Computed values

Mg4YbTe5 (#82) was studied in r2SCAN+rVV10, where its theoretical density equals 4.29 g/cc, its decomposition energy (negative if stable) equals 95 meV/atom and its cohesive energy E_c equals 3.30 eV atom⁻¹.
Within r²SCAN, IrZrH (#63) is found to have an average volume per atom of 13.1 A^3/atom.
Within PBE, TlNd (#123) (remark: 4f moments left out) is found to have a net magnetic moment μ of 0.00 μ_B/atom.
Sn2SrICl5 (#40) was studied in r2SCAN+rVV10, where its decomposition energy (negative if stable) equals 15 meV/atom.
Within r²SCAN, Fe3MnTa2 (#194) is found to have a formation energy from the elements of -0.08 eV atom⁻¹.
Within r²SCAN, α-copper(II) orthovanadate is found to have a largest local moment of 0.67 μ_B.
As measured, MnO2 (P42/mnm) has a volume of 9.26 Å³/atom (diffraction). beta-MnO2 (P42/mnm) was studied in r2SCAN+rVV10, where its average volume per atom equals 9.1 A^3/atom.
When ZrBr (R-3m) is measured, the volume is 24.86 Å³/atom (diffraction). Within r2SCAN+rVV10, zirconium monobromide (ZrBr) (#166) is found to have an average volume per atom of 25.1 A^3/atom.